Computed values

Compound, Theory, Calculated bandgap energy [eV], measured
M'-yttrium orthotantalate, HSE06, 5.75, "band gap 5.1 eV (powder, absorption edge and luminescence excitation)"